{"compound": "C7H13EuN2O12", "space_group": "P-1", "method": "r2SCAN+rVV10", "VBM offset between the two spin channels [eV]": 0.09, "opposite-spin conduction band edge above the CBM [eV]": 2.39}
{"compound": "Y2GeRuO8", "space_group": "C2", "method": "DFT (r2SCAN)", "remark": "elastically unstable", "C11 [GPa]": 302, "C12 [GPa]": 90.7, "C13 [GPa]": 110, "C22 [GPa]": 233, "C23 [GPa]": 117, "C33 [GPa]": 285}
{"compound": "Cs2TmLuO4", "space_group": "P-3m1", "method": "r2SCAN shifted to the HSE06 gap", "refractive index in the long-wavelength limit": 1.93, "high-frequency dielectric constant ε_∞": 3.72, "refractive index at a wavelength of 589 nm": 1.96, "double refraction at long wavelengths": 0.042, "double refraction for 589 nm light": 0.041, "Abbe value": 39}
{"compound": "intermetallic SrMg5In7", "space_group": "Imm2", "method": "DFT (r2SCAN)", "reflectance dip wavelength [nm]": 670, "dip reflectivity R_dip [%]": 74}
{"compound": "NaCu2O2", "space_group": "Pnma", "method": "DFT (r2SCAN)", "∂E_g/∂p [meV/GPa]": 18.4, "calculated bandgap volume deformation potential α_V [eV]": -1.24, "calculated direct band gap deformation potential ∂E_g,dir/∂ln V [eV]": -1.24, "normalized volume derivative of the magnetic moment, (V/M)(dM/dV)": 0.00, "hydrostatic bulk modulus [GPa]": 67.5}
{"compound": "ordered In0.5Al0.5P", "space_group": "P-4m2", "method": "GW (G0W0 from r2SCAN)", "calculated band-gap energy [eV]": 2.5, "experimental value": "In0.5Al0.5P (zincblende random alloy, F-43m): smallest direct gap 2.6 eV (film, low-temperature optical absorption)"}
{"compound": "Ti4AlC2Se", "space_group": "P-6m2", "method": "DFT (r2SCAN)", "closest Ti–C contact distance [angstrom]": 2.13, "closest Ti–Se contact distance [angstrom]": 2.59, "closest Ti–Al contact distance [angstrom]": 2.89}
{"compound": "HfTiSn", "space_group": "P-62m", "method": "DFT (r2SCAN)", "mean net atomic charge of Hf from Bader analysis [e]": 1.04, "mean net atomic charge of Ti from Bader analysis [e]": 0.95, "mean net atomic charge of Sn from Bader analysis [e]": -1.99}